Computed values

r2SCAN+D3(BJ)-ATM predicts that MgTaPt2 [P4/mmm, No. 123] has an electronic density of states near the Fermi level (within about 0.2 eV) of 0.361 states/eV per atom and an average band velocity magnitude at E_F of 6.714 10⁵ m/s.

DFT (r2SCAN) gives CoSi [Pnma, No. 62] (-1.2% biaxial strain in the (001) plane) an electronic density of states near the Fermi level (within about 0.2 eV) of 0.449 states/eV per atom, a strain energy per atom of 3.722 meV atom⁻¹ and a mean in-plane normal stress in the tension-positive convention of -4.613 GPa.

DFT (r2SCAN) predicts that CuAgMnSnSe4 [I-4, No. 82] has an electronic density of states near the Fermi level (within about 0.2 eV) of 0.039 states/eV per atom, a degree of spin polarisation around E_F of 72.23 % and a maximum atom-resolved spin moment of 4.423 μB.

DFT (r2SCAN) gives In4BP5 [R3m] an electronic density of states near the Fermi level (within about 0.2 eV) of 0.029 states/eV per atom.

hybrid DFT (HSE06) gives Mg2Ge [P-62m, No. 189] an electronic density of states near the Fermi level (within about 0.2 eV) of 0.171 states/eV per atom.

DFT (r2SCAN) gives Pt5Pd [Cmmm, No. 65] an electronic density of states near the Fermi level (within about 0.2 eV) of 1.716 states/eV per atom.

DFT (r2SCAN) predicts that HfIrCuIn [F-43m, No. 216] has an electronic density of states near the Fermi level (within about 0.2 eV) of 0.557 states/eV per atom, an average band velocity magnitude at E_F of 4.739 10⁵ m/s, a free-carrier plasma energy averaged over all directions of 4.591 eV and a ⟨ρλ⟩ (orientational average) of 11.94 10⁻¹⁶ Ω m².

r2SCAN+SOC gives ordered ScP0.25As0.75 [Cmmm, No. 65] (+1.5% uniaxial strain along [010]) an electronic density of states near the Fermi level (within about 0.2 eV) of 0.103 states/eV per atom, a strain energy per atom of 2.581 meV atom⁻¹ and a uniaxial stress (tension positive) of 2.716 GPa.

DFT-PBEsol predicts that V6AlZn [Amm2] (on the lattice of V6AlSn) has an electronic density of states near the Fermi level (within about 0.2 eV) of 1.004 states/eV per atom.

PBEsol+SOC predicts that MgZr3C [Pm-3m, No. 221] has an electronic density of states near the Fermi level (within about 0.2 eV) of 0.560 states/eV per atom.

WC gives V3Al [P4/mmm, No. 123] an electronic density of states near the Fermi level (within about 0.2 eV) of 0.736 states/eV per atom and an average band velocity magnitude at E_F of 2.795 10⁵ m/s.

vdW-DF2 predicts that InAl3N3As [R3m, No. 160] (+1.5% biaxial strain in the (0001) plane, other dimensions held) has an electronic density of states near the Fermi level (within about 0.2 eV) of 0.113 states/eV per atom, a strain energy per atom of 4.658 meV atom⁻¹ and a mean in-plane normal stress in the tension-positive convention of 3.268 GPa.

r2SCAN+SOC predicts that Ru2AuAl3 [Cmmm] has an electronic density of states near the Fermi level (within about 0.2 eV) of 0.179 states/eV per atom.

DFT (r2SCAN) predicts that ordered ZrTiGe0.5Si0.5 [P4mm, No. 99] (+2% biaxial strain in the (001) plane) has an electronic density of states near the Fermi level (within about 0.2 eV) of 0.833 states/eV per atom, a strain energy per atom of 11.57 meV atom⁻¹ and a mean in-plane normal stress in the tension-positive convention of 4.934 GPa.

DFT (LDA) predicts that Ag2Cu3Ge [R-3m, No. 166] has an electronic density of states near the Fermi level (within about 0.2 eV) of 0.304 states/eV per atom.

DFT (r2SCAN) predicts that WAl2Cu [P4/mmm, No. 123] has an electronic density of states near the Fermi level (within about 0.2 eV) of 0.453 states/eV per atom.

DFT-PBEsol predicts that L12 ZrAl3 has an electronic density of states near the Fermi level (within about 0.2 eV) of 0.459 states/eV per atom and an average band velocity magnitude at E_F of 7.128 10⁵ m/s.

PBEsol+SOC gives Ce3CrN [Pm-3m, No. 221] (on the lattice of Ce3AlN) an electronic density of states near the Fermi level (within about 0.2 eV) of 2.533 states/eV per atom, a maximum atom-resolved spin moment of 3.394 μB and a largest single-atom μ_orb (magnitude) of 0.212 μB.

DFT (LDA) gives Sc2TiInO [P4/mmm] (on the lattice of Sc2TiAlO) an electronic density of states near the Fermi level (within about 0.2 eV) of 0.792 states/eV per atom and a maximum atom-resolved spin moment of 0.000 μB.

MN15-L gives antiperovskite La3InO [Pm-3m] an electronic density of states near the Fermi level (within about 0.2 eV) of 0.571 states/eV per atom.

DFT (r2SCAN) predicts that TaZrCGe [P-6m2, No. 187] (on the lattice of HfZrCGe) has an electronic density of states near the Fermi level (within about 0.2 eV) of 0.555 states/eV per atom.

DFT (LDA) predicts that MnGe [P213] has an electronic density of states near the Fermi level (within about 0.2 eV) of 0.483 states/eV per atom, a degree of spin polarisation around E_F of -25.61 % and a maximum atom-resolved spin moment of 2.431 μB. As measured, it has an ordered moment of 1.81 μB (B20, for Mn, neutron powder diffraction).

hybrid DFT (HSE06) gives VCu3 [Pm-3m, No. 221] an electronic density of states near the Fermi level (within about 0.2 eV) of 0.266 states/eV per atom, a degree of spin polarisation around E_F of -24.39 % and a maximum atom-resolved spin moment of 2.766 μB.

DFT-PBEsol gives Ca2IrZn6 [P-3m1, No. 164] (remark: doubtful) an electronic density of states near the Fermi level (within about 0.2 eV) of 0.331 states/eV per atom.